DFT results

[PET-OMat-S (machine-learned potential)] ZrTi2GeO8 in P2, +3% uniaxial strain along [010]: energy relative to the unstrained cell = 4.922 meV/atom, uniaxial stress, positive in tension = 4.394 GPa
[PET-OMat-S (machine-learned potential)] ZrCr4N5 in I4/mmm: bulk modulus = 183 GPa
[mBJ] Sn3Ge3N8 in Pm, #6, (001)-plane biaxial strain: -2.25%: calculated smallest direct gap = 1.889 eV
[PBEsol] YSc4In2N7 in R3m, #160, (11-20)-plane biaxial strain: -3%: strain normal to the (11-20) plane = 1.849 %
[PBEsol] hexagonal molybdenum phosphide: density of states within about 0.2 eV of the Fermi level = 0.385 states/eV per atom, mean Fermi velocity = 6.294 10⁵ m/s
[GFN1-xTB (tight binding)] B5N3As2 in R3m, #160: volume = 9 Å³/atom
[PBE+U] KNi3F7 in Imma, #74: largest spin moment on one atom = 1.850 μB
[PBEsol] CaMnSi in P4/nmm: net moment = 0.6 μB/atom
[PBE] ScGaTa2O8 in Imm2, #44, at p = 5 GPa: longest distance from Ta to its first shell of neighbours = 2.070 Å, change in volume = -2.391 %
[BLYP] CuPt-ordered Ga2SbAs in R3m, #160: volume = 29 Å³/atom
[PBE+U] Ba2EuInP3 in Pnma, #62: volume = 31 Å³/atom
[LDA] Ti2VSnSe8 in P-3m1, #164, (0001)-plane biaxial strain: -3.6%: density of states within about 0.4 eV of the Fermi level = 0.447 states/eV per atom, spin polarisation near the Fermi level = 7.39 %, largest spin moment on one atom = 0.620 μB
[LDA (VWN)] InAlSb2 in P3m1, #156, +0.75% strain applied along the [11-20] axis (remark: doubtful: the gap is so narrow that the bands may be crossed or inverted): calculated band gap = 0.1 eV
[vdW-DF-cx] LiNbSe3 in R-3c, #167, at p = 2 GPa: volume = 22 Å³/atom
[PBE+D3(BJ)] Cd2SnZnO4 in Pmm2, #25, -1% strain applied along the [001] axis: longest distance from Cd to its first shell of neighbours = 2.234 Å
[PBE] YScGaN3 in P3m1, #156: calculated smallest direct gap = 1.841 eV
[PET-OMat-S (machine-learned potential)] Sr7CaTi8O24 in Pm-3m, #221, (111)-plane biaxial strain: -0.5%: volume = 12 Å³/atom
[PBEsol] GaAl2N3 in P3m1, #156, (11-20)-plane biaxial strain: +2%: lattice constant a = 3.164 Å, lattice constant c = 7.803 Å, density = 4.130 g/cm³, mean distance to the nearest neighbour = 1.919 Å, shortest distance from N to its first shell of neighbours = 1.913 Å, longest distance from N to its first shell of neighbours = 1.985 Å
[PBE] tetragonal perovskite barium titanate, at p = 8 GPa (remark: without LO-TO splitting): top optical phonon = 513 cm-1; vs expt.: BaTiO3 (P4mm) at ambient pressure: highest zone-centre phonon 515 cm⁻¹ (single crystal, Raman)
[vdW-DF-cx] Sr2TiRuO6 in P4/mmm, #123: energy of formation = -2.9 eV/atom
[LDA] HgAg3 in Pm-3m, #221: density = 12.78 g/cm³, mean distance to the nearest neighbour = 2.887 Å, lattice constant a = 4.083 Å, mean distance from the Ag site to its 12 nearest neighbours = 2.887 Å; vs expt.: HgAg3 (luanheite): density 12.57 g/cm³ (from X-ray cell)
[PBEsol] K2ScBO4 in F-43m, #216 (remark: doubtful): hole mass (harmonic mean over directions) = 1.711 m_e
[r2SCAN] KNa2Cl3 in Immm, #71: energy of formation = -2.1 eV/atom
[PBE+D3(BJ)] W2Mo2SSe7 in P3m1, #156: mean electron mass = 0.56 m_e